First-principles data

Calculations on the (11-20) surface of ordered MgSe0.5Te0.5 in P3m1, #156 (13.2 Å film) with r²SCAN+SOC (remark: doubtful: it includes the strain energy of another functional's geometry) yield a surface energy per unit area of 0.37 J/m².
With r2SCAN, we obtain for Hf4Zr3CN6 in Cm, #8 an a-axis length of 5.595 Å, a length of lattice vector b of 3.231 Å and a unit-cell edge length c of 18.59 Å.
Calculations on BaRh2Sb in R-3m, #166 with r²SCAN+rVV10+SOC yield a formation energy of -0.60 eV/atom.
With HSE06, we obtain for Ca2PtAuN in P4/mmm, #123 a DOS near EF (about ±0.4 eV) of 0.374 states/eV per atom.
Calculations on CdI2-type TiTe2 with PET-OMat-S (machine-learned potential) (remark: doubtful: it includes the strain energy of another functional's geometry) yield a formation energy of -0.70 eV/atom. When it is measured, the formation enthalpy is -50.9 kcal/mol.
With r2SCAN, we obtain for Lu at the Sc position in BaSc2Ni9 in R-3m, #166 (25% Lu) (remark: doubtful) a total spin magnetic moment of the cell of 4.277 μ_B.
With r²SCAN+rVV10, we obtain for TiMn2 in Fd-3m, #227 (remark: doubtful) a DOS near EF (about ±0.4 eV) of 0.745 states/eV per atom, an electron spin polarization in an energy window around EF of 51.64 % and a maximum atom-resolved spin moment of 1.729 μ_B.
Calculations on a nanosheet of SbS2 in C2/m, #12 (1 layer) with HLE16 yield an electron affinity χ of 4.94 eV.
Calculations on the (10-10) surface of Sc3NiGa3Ge2 in P-62m, #189 (5.7 Å film) with HSE06 yield a calculated energy band gap of 0.00 eV.
With HSE06, we obtain for the neutral N vacancy (site 3 of 5) in Hf8CN7 in P2/m, #10 (32-atom cell, from the pure elements) (remark: doubtful: it includes the strain energy of another functional's geometry) a formation enthalpy of 3.57 eV.
With PET-OMAD-S (machine-learned potential), we obtain for Ca6HfS8 in Fm-3m, #225 a formation energy of -2.11 eV/atom.
Calculations on PtSe in Fm-3m, #225 with LDA yield a DOS near EF (about ±0.4 eV) of 0.525 states/eV per atom.
Calculations on a neutral In-on-Ni antisite defect (site 1 of 2) in Ni6InSn in P-6m2, #187 (24-atom cell, from the pure elements) with AM05 (remark: doubtful: it includes the strain energy of another functional's geometry) yield a formation enthalpy of 0.75 eV.
With PBEsol, we obtain for TiNbV in P4/nmm, #129 a DOS near EF (about ±0.2 eV) of 1.512 states/eV per atom, a Hill-averaged shear modulus GH of 32.74 GPa, a Young's modulus E in the Hill approximation of 91.64 GPa, a stiffness matrix element C11 of 222.4 GPa, a stiffness matrix element C12 of 114.0 GPa and a stiffness matrix element C13 of 121.8 GPa. Experimentally, TiNbV (alloy, Im-3m) has a shear modulus of 35.8 GPa (Hill average of constants from in-situ neutron diffraction) and a Young's modulus of 97.4 GPa (Hill average of constants from in-situ neutron diffraction).
With HSE06, we obtain for VMnAl2 in F-43m a calculated energy band gap of 0.50 eV.
With LDA, we obtain for MnAl in P4/mmm a magnetization M of 1.18 μB per atom.
With HSE06, we obtain for Ce4N2Se3 in C2/c, #15 a magnetization M of 0.44 μB per atom.
With r²SCAN+D3(BJ)-ATM, we obtain for BaScAu in P4/nmm, #129 an atomic volume of 29.6 Å^3/atom.
Calculations on Au at the Zn position in Zr5ZnSn3 in P63/mcm, #193 (1 in 4) with PBEsol yield a substitution energy of -0.06 eV.
With GAM, we obtain for a neutral N-on-C antisite defect in Zr7C2N5 in C2/m, #12 (42-atom cell, from the pure elements) (remark: doubtful: it includes the strain energy of another functional's geometry) a formation enthalpy of -1.65 eV.
Calculations on the (11-20) surface of Ta4C2SbAs in P-6m2, #187 (5.0 Å film) with HSE06 yield a DOS near EF (about ±0.2 eV) of 0.400 states/eV per atom.
Calculations on a neutral H interstitial in TiSn4Se10 in P-3m1 (45-atom cell, from the pure elements) with r²SCAN+rVV10 yield a formation enthalpy of 0.83 eV.
Calculations on the (010) surface of Hf2ZrRhAu2Al3 in Amm2 (11.6 Å film) with r2SCAN yield a surface energy per unit area of 2.02 J/m².
Calculations on S at the O position in Ba2OsBiO6 in R-3, #148 (1 in 18) with HSE06 (remark: not the ground state; doubtful: two programs disagree under PBEsol) yield a substitution energy of 2.36 eV.
Calculations on In6Ga2Te5SeS2 in Cm, #8 with PBEsol+D3 (remark: doubtful: it includes the strain energy of another functional's geometry) yield a ΔE_mix vs. R3m In3GaSe3S and R3m In3GaTe3S of 12.76 meV atom⁻¹.
With PET-OMAD-S (machine-learned potential), we obtain for a neutral Pd-on-Pt antisite defect in La4PtPd3 in Pmm2, #25 (32-atom cell, from the pure elements) (remark: doubtful: it relaxed to a cell whose proportions differ from the given one's by over 8%) a formation enthalpy of 0.65 eV.
Calculations on a (11-20) surface slab of SrHgO2 (about 12 Å thick, with Mg for the outermost Hg) with PBEsol yield a VBM depth below vacuum of 4.39 eV.
Calculations on ZrRuAl in Cmcm, #63 with r2SCAN yield a formation energy of -0.69 eV/atom.
Calculations on the (010) surface of IrF4 in Fdd2, #43 (14.3 Å film) with HSE06 yield a maximum atom-resolved spin moment of 1.551 μ_B.
With LDA, we obtain for a neutral Zn vacancy (site 2 of 2) in Ti12AgZn3 in P4/mmm (32-atom cell) a DOS near EF (about ±0.4 eV) of 1.449 states/eV per atom.
With PBEsol, we obtain for the neutral C vacancy in YPt2B2C in I4/mmm, #139 (30-atom cell) a DOS near EF (about ±0.4 eV) of 0.321 states/eV per atom.
With PBEsol, we obtain for Se at the Te position (3-fold site) in KHTe in P1, #1 (16.7% Se) an a-axis length of 5.535 Å, a length of lattice vector b of 5.579 Å, a unit-cell edge length c of 6.007 Å and an average bond length at the dopant site (3 nearest neighbors) of 2.819 Å.